[MACE-MPA-0 (machine-learned potential)] W₅Ru₃ [Pm]: formation energy = 0.16 eV per atom
[r²SCAN] Al₂S₂Se [I4₁md]: formation energy = -1.18 eV per atom
[rVV10] ZrSe₂Br₂ [C2/m]: calculated smallest direct gap = 0.942 eV
[WC] V₃Ag [Pm-3n]: density of states within about 0.2 eV of the Fermi level = 1.578 states/eV per atom, spin polarisation near the Fermi level = 15.91 %, largest spin moment on one atom = 0.241 μB
[r2SCAN+D3(BJ)] InCl2I [C2/m]: mean distance from the In site to its 4 nearest neighbours = 2.502 Å
[HSE06+BSE] beta-BeO, at 5 GPa: binding energy of the lowest direct exciton = 0.749 eV, refractive index at 589 nm with excitons = 1.754 [experiment: BeO (hexagonal, P63mc) at ambient pressure: refractive index 1.719 (293 K); BeO (wurtzite, P63mc) at ambient pressure: exciton binding energy 175 meV]
[MACE-MPA-0 (machine-learned potential)] In₅P₄Sb [Imm2] (remark: without LO-TO splitting): highest zone-center phonon frequency = 318 cm⁻¹
[HISS] montroydite (HgO) [Pnma]: calculated band gap = 3.24 eV [experiment: band gap 2.19 eV (powder, photoconductivity)]
[LDA] ZrMo [P4/nmm]: calculated band gap = 0.00 eV
[LDA] Sr4As2BrI [R-3m]: hole mass (harmonic mean over directions) = 0.517 m_e
[PBEsol] NbCoSi [P4/nmm]: resistivity times mean free path, ρλ (in the basal plane) = 19.99 10⁻¹⁶ Ω m², resistivity times mean free path, ρλ (along c) = 25.84 10⁻¹⁶ Ω m², Poisson's ratio (Hill average) = 0.266, longitudinal speed of sound in a polycrystal = 7.259 km/s, transverse speed of sound in a polycrystal = 4.096 km/s, elastic Debye temperature = 574.0 K
[r2SCAN+D4] AuPS₂ [Cm], uniaxially strained by +1.6% along [001]: energy relative to the unstrained cell = 0.833 meV/atom, uniaxial stress, positive in tension = 0.827 GPa
[SCAN+rVV10] BiSb₃Se₆ [Cm]: volume = 28.2 Å³ per atom
[optB88-vdW] NbIrSi [F-43m]: elastic constant C44 = 94.71 GPa, Poisson's ratio (Hill average) = 0.324, longitudinal speed of sound in a polycrystal = 5.604 km/s, transverse speed of sound in a polycrystal = 2.859 km/s, elastic Debye temperature = 366.4 K
[optB88-vdW] BaPdZn₂ [R-3m], +3.6% biaxial (0001) strain at constant perpendicular cell length: calculated band gap = 0.00 eV
[HSE06] Zr3Al [Pmmn] (remark: doubtful: it includes the strain energy of another functional's geometry): formation energy = -0.28 eV per atom
[PBEsol] VIr₂Rh [P4/mmm], +2% biaxial (110) strain at constant perpendicular cell length (remark: without LO-TO splitting): highest zone-center phonon frequency = 201 cm⁻¹
[AM05] Hf₂ZrCo₃Ni₃Ga₃ [Imm2] (remark: doubtful: it includes the strain energy of another functional's geometry): formation energy = -0.53 eV per atom
[HSE06] YScAg2 [P4/mmm]: formation energy = -0.32 eV per atom
[vdW-DF-cx] Sc₃Ir₂Cu [Cmmm]: density of states within about 0.2 eV of the Fermi level = 0.541 states/eV per atom
[SevenNet-l3i5+D3(BJ) (machine-learned potential)] BaCaGe₄O₁₀ [P1]: volume = 12.3 Å³ per atom
[HSE06] Sn₂F₃Br [Cmcm] (remark: doubtful: it includes the strain energy of another functional's geometry): formation energy = -1.93 eV per atom
[HSEsol] ZnNb₂B₆ [P6/mmm]: elastic constant C33 = 488.6 GPa, elastic constant C44 = 182.5 GPa, Poisson's ratio (Hill average) = 0.202, longitudinal speed of sound in a polycrystal = 9.166 km/s, transverse speed of sound in a polycrystal = 5.604 km/s, elastic Debye temperature = 888.2 K
[AM05] TiNbGe2Si2 [F222]: calculated band gap = 0.00 eV
[DD-RSH-CAM+SOC] Ga₂Al₅N₇ [R3m]: calculated band gap = 4.87 eV
[PBEsol] LuTa₂Ru₃ [P4/mmm] (remark: without LO-TO splitting): highest zone-center phonon frequency = 198 cm⁻¹
[PET-OMat-S (machine-learned potential)] Fe₃Ga [Immm], uniaxially strained by +2% along [010]: lowest optical phonon at the zone centre (negative if imaginary) = 134.2 cm⁻¹
[SCAN+rVV10] In₂Ga₂AsP₃ [C2]: volume = 23.2 Å³ per atom
[r²SCAN] Dy2CN2O2 [P-3m1], on the lattice of La2CN2O2: net magnetic moment = 1.43 μB per atom
[rSCAN] CaAuSb [P6₃mc]: formation energy = -0.91 eV per atom
[r²SCAN] CaLaN4 [C2]: mean distance from the Ca site to its 10 nearest neighbours = 2.631 Å
[optB86b-vdW] Ba2Nb2O7 [C2/m] (remark: doubtful: it includes the strain energy of another functional's geometry): formation energy = -3.06 eV per atom